Computed values

Within DFT (PBE), Ni6AlSi [P4/mmm] is found to have a largest spin moment on one atom of 0.156 μB. Experiment gives MnS (α, Fm-3m) an ordered moment of 5 μB (for Mn, low temperature, neutron diffraction). rhombohedral MnS (manganous sulfide) [R-3m, rhombohedral] was studied in DFT (PBE), where its largest spin moment on one atom equals 3.959 μB. K3NdP2O8 [P21/m] was studied in DFT (PBEsol), where its largest spin moment on one atom equals 2.820 μB. A neutral phosphorus interstitial in trigonal GaAl5P3As3 [P3m1, trigonal] (calculated in a cell of 48 atoms) was studied in DFT (PBEsol) (remark: doubtful), where its largest spin moment on one atom equals 0.142 μB. Within r2SCAN meta-GGA, a (100)-oriented tetragonal TiVO4 surface [I-4m2, tetragonal] (slab thickness = 7.5 Å) is found to have a largest spin moment on one atom of 0.843 μB. Within DFT (PBE), substitutional tantalum on the titanium site (site 1 of 2) in trigonal TiSiC2 [P3m1, trigonal] (site fraction 1/8) is found to have a largest spin moment on one atom of 0.116 μB. The (0001) surface of CoTiO3 [R-3] (4.7 Å film) was studied in DFT (PBE), where its largest spin moment on one atom equals 2.240 μB. Within DFT (PBEsol), a neutral interstitial hydrogen atom in antifluorite dilithium sulfide (calculated in a cell of 48 atoms) (remark: doubtful: differences from other cells or methods may come from unequal k-meshes, smearings or other settings) is found to have a largest spin moment on one atom of 0.179 μB. Within DFT-LDA, rhombohedral Ni2Cu3 [R-3m, rhombohedral] (remark: doubtful) is found to have a largest spin moment on one atom of 0.000 μB. Within r2SCAN meta-GGA, a sheet of Cr4O4Br3Cl is found to have a largest spin moment on one atom of 2.452 μB and an energy of mixing from CrOBr and CrOCl as such sheets of -0.577 meV/atom. When CrCl3 (R-3) is measured, the ordered moment is 2.86 μB (for Cr, at 5.5 K, by neutron diffraction, on a single crystal). rhombohedral CrCl3 [R-3] was studied in LAK, where its largest spin moment on one atom equals 2.945 μB. Within HSE06 hybrid DFT, a 2D form of Ni2Ga2S4BrCl3 (remark: doubtful: a missing or small moment may come from starting with too little spin, or none) is found to have a largest spin moment on one atom of 0.000 μB. Experimentally, CrSiTe3 (R-3) has an ordered moment of 2.86 μB (layered rhombohedral, single crystal, for Cr, 2 K, dc magnetization). rhombohedral CrSiTe3 (chromium silicon tritelluride) [R-3, rhombohedral] was studied in r2SCAN+rVV10, where its largest spin moment on one atom equals 3.315 μB. Within HSEsol, monoclinic H4MnO2Cl2 [C2/m, monoclinic] (remark: not the ground state) is found to have a largest spin moment on one atom of 4.585 μB. A neutral vacancy on the gallium sublattice (site 4 of 5) in monoclinic Ga5AlN6 [Cm, monoclinic] (calculated in a cell of 36 atoms) was studied in DFT (PBEsol), where its largest spin moment on one atom equals 0.441 μB. a (100)-oriented rutile chromium(IV) oxide surface [P4_2/mnm, tetragonal] (slab thickness = 11.0 Å) was studied in DFT (PBEsol) (remark: doubtful: differences from other cells or methods may come from unequal k-meshes, smearings or other settings), where its largest spin moment on one atom equals 1.724 μB. Within DFT (PBE), tetragonal V2CoNiSi2 [P-4m2, tetragonal] is found to have a largest spin moment on one atom of 0.283 μB. tetragonal Ni2AlO4 [I4_1/amd, tetragonal] was studied in DFT (PBE) (remark: not the ground state), where its largest spin moment on one atom equals 1.232 μB. In experiments on CdCr2S4 (Fd-3m), the ordered moment is 3 μB (normal cubic spinel, single crystal, for Cr, 2 K, SQUID magnetometry). Within WC, spinel CdCr2S4 [Fd-3m] is found to have a largest spin moment on one atom of 2.835 μB. A slab model of the (110) surface of ZnO (zinc monoxide) (thickness ≈ 9 Å, Ni substituted for the outermost Zn) was studied in HSEsol, where its largest spin moment on one atom equals 1.692 μB. Within revPBE, rhombohedral TiIn3O6 [R3, rhombohedral] is found to have a largest spin moment on one atom of 0.393 μB. Within PBEsol+U, a neutral vacancy on the nickel sublattice (site 2 of 2) in rhombohedral Ni6MnO8 [R-3m, rhombohedral] (calculated in a cell of 30 atoms) is found to have a largest spin moment on one atom of 3.066 μB. In experiments on BiFeO3 (R3c), the ordered moment is 3.75 μB (R3c, for Fe). Within r2SCAN meta-GGA, R-phase bismuth iron oxide is found to have a largest spin moment on one atom of 3.956 μB. Within DFT (PBEsol), a neutral vacancy on the tungsten sublattice (site 2 of 3) in tetragonal W3MoO12 [P4, tetragonal] (calculated in a cell of 32 atoms) is found to have a largest spin moment on one atom of 0.335 μB. Within DFT-LDA, a 2D form of scacchite (manganous chloride) [R-3m, rhombohedral] (1-layer-thick film) (remark: not the ground state) is found to have a largest spin moment on one atom of 4.301 μB. triclinic CoRu15Ge8Si8 [P1, triclinic] was studied in DFT-LDA, where its largest spin moment on one atom equals 0.617 μB. orthorhombic Ti3VO8 [C222, orthorhombic] was studied in DFT (PBEsol), where its largest spin moment on one atom equals 0.839 μB. Within r2SCAN meta-GGA, cubic FeAl2O4 (ferrous aluminate) [Fd-3m, cubic] is found to have a largest spin moment on one atom of 3.229 μB. Within HSE03, a 2D form of trigonal H2NiO2 [P-3m1, trigonal] (1-layer-thick film) is found to have a largest spin moment on one atom of 1.723 μB. Within PBE+D3(BJ), TiIrBr6 [C2] is found to have a largest spin moment on one atom of 0.858 μB. A (11-20) film of TaN (about 10 Å thick, with V for the outermost Ta) was studied in HSE06 hybrid DFT, where its largest spin moment on one atom equals 1.458 μB. As substituting for Se in a sheet of Al2SeS (1 in 9) was studied in DFT-LDA, where its largest spin moment on one atom equals 0.183 μB.